rVV10 run on ordered W0.25Mo0.75O3 (Pm), under biaxial strain of +2.4% in the (001) plane, other dimensions fixed finished: calculated band gap E_g = 1.7 eV
HSE06@PBE run on aluminium tantalate (AlTaO4) (Cmmm), under biaxial strain of +2% in the (100) plane, other dimensions fixed finished: calculated band gap E_g = 3.9 eV
GW (G0W0 from PBE) run on TiSiC2 (P6_3mc) finished: calculated band gap E_g = 1.7 eV
HSE06@PBE run on ordered Sn0.75Ge0.25O (P2_1), -1% (010) biaxial strain finished: calculated band gap E_g = 2.2 eV
DFT (PBE) run on MgMo4Al (C2/m), +1.2% (001) biaxial strain finished: calculated band gap E_g = 0.0 eV
AM05 run on KTlCr2F6 (Fm-3m), +2% (001) biaxial strain finished: calculated band gap E_g = 0.0 eV
DFT (PBEsol) run on ordered Zr0.5Ti0.5Si2 (C2/m), -0.5% (010) biaxial strain finished: calculated band gap E_g = 0.0 eV
DFT (r2SCAN) run on Pb2TiSnO6 (P4/mmm), on the lattice of Ba2TiSnO6 finished: calculated band gap E_g = 2.1 eV
HSE06@PBE run on LiBiF6 (R-3) finished: calculated band gap E_g = 5.1 eV
rev-vdW-DF2 run on ZnSnS2 (P-6m2) finished: calculated band gap E_g = 0.5 eV
DFT (r2SCAN) run on LaAu (Cmcm), +4.5% shear strain between [100] and [001] finished: calculated band gap E_g = 0.0 eV
TPSS run on Ta2Nb2Si3Ge (Pm), under biaxial strain of +1.5% in the (001) plane, other dimensions fixed finished: calculated band gap E_g = 0.0 eV
DFT (r2SCAN) run on HgIn2S4 (P-42m) finished: calculated band gap E_g = 1.5 eV; vs experiment: HgIn2S4 (Fd-3m): band gap 1.64 eV (300 K, optical transmission)
HSE06+D3(BJ)-ATM run on Sr2TiSnO6 (Pmm2) finished: calculated band gap E_g = 3.9 eV
PBE0@PBE run on BaCd2P2 (P-3m1) finished: calculated band gap E_g = 2.0 eV; vs experiment: band gap 1.46 eV (powder, photoluminescence)
hybrid DFT (HSE06) run on SnPS3 (Pc) finished: calculated band gap E_g = 2.6 eV
MS2 run on cubic LaAlO3 (Pm-3m) finished: calculated band gap E_g = 3.7 eV; vs experiment: LaAlO3 (perovskite): band gap 5.6 eV (d-state bandgap)
PBE+SOC run on Ge3Si2C3 (Pm) finished: calculated band gap E_g = 0.0 eV
DFT (r2SCAN) run on CoIr3 (Pmmm), in the unit cell of CoCu3 finished: calculated band gap E_g = 0.0 eV
RPBE run on Mn4HgO8 (C2/m) finished: calculated band gap E_g = 0.2 eV
HSE06@PBE run on MgZnSn2O6 (Pm), uniaxial strain ε = +1.5% along [010] finished: calculated band gap E_g = 2.1 eV
PBE0 run on wurtzite lithium chloride, uniaxial strain ε = +0.8% along [0001] finished: calculated band gap E_g = 8.0 eV; vs experiment: unstrained LiCl (Fm-3m): band gap 9.4 eV
DFT (PBEsol) run on ordered PbS0.5Se0.5 (Fd-3m) finished: calculated band gap E_g = 0.2 eV; vs experiment: PbS0.5Se0.5 (alloy, Fm-3m): band gap 0.33 eV (300 K)
GLLB-SC run on Cd3Be3S5Se (P3m1), uniaxial strain ε = +1% along [0001] finished: calculated band gap E_g = 2.9 eV